First-principles data

| crystal | symmetry | system | theory | remark | result | experiment |
|---|---|---|---|---|---|---|
| MgY | P-6m2 | - | revPBE | - | calculated band gap 0.00 eV | - |
| PbCdSe$_{2}$ | P3m1 | under 2 GPa | r²SCAN | doubtful | orientationally averaged effective hole mass (harmonic average) 0.532 m_e | - |
| InGaSb2 | P3m1 | +2% uniaxial strain along [1-100] | GGA-PBE | - | E$_{strain}$ 2.423 meV atom⁻¹; longitudinal stress in uniaxial tension (+) or compression (−) 1.176 GPa | - |
| Ti$_{3}$Si$_{3}$C$_{5}$ | Cm | - | r2SCAN+rVV10 | - | calculated band gap 0.00 eV | - |
| LiNbO3-type NiTiO$_{3}$ | - | ε$_{biax}$ = +2% in the (0001) plane, all other strains zero | PET-OMat-S (machine-learned potential) | - | E$_{strain}$ 10.59 meV atom⁻¹; average of the two in-plane principal stresses (tension taken as positive) 7.735 GPa | - |
| GaAlNP | Pmm2 | +0.75% uniaxial strain along [100] | GGA-PBEsol | - | d$_{max}$ from Al to its first coordination shell 1.966 Å; mean transverse normal strain -0.228 % | - |
| CsCl-type RbI | - | - | r²SCAN | - | average volume per atom 43.6 Å3/atom | RbI (Fm-3m): volume = 49.47 Å³/atom (diffraction) |
| alpha-Ti | P63/mmc | +2.25% uniaxial strain along [0001], other dimensions held | EAM (force field) | without LO-TO splitting | highest Γ-point phonon frequency 293 cm⁻¹ | - |
| GeSn3Si2N8 | C2 | +1.5% biaxial strain in the (001) plane, other dimensions held | GGA-PBEsol | - | orientationally averaged effective hole mass (harmonic average) 1.601 m_e; E$_{strain}$ 5.135 meV atom⁻¹; average of the two in-plane principal stresses (tension taken as positive) 5.052 GPa | - |
| SnSi$_{4}$C$_{5}$ | Imm2 | - | mBJ | doubtful | orientationally averaged effective hole mass (harmonic average) 0.641 m_e | - |
| Hf2ZrSiO8 | I-4m2 | - | GW (G0W0 from PBE) | - | calculated direct band gap 5.959 eV | - |
| Sc$_{2}$AlN$_{3}$ | P-3m1 | - | GGA-PBE | - | formation enthalpy -1.61 eV/atom | - |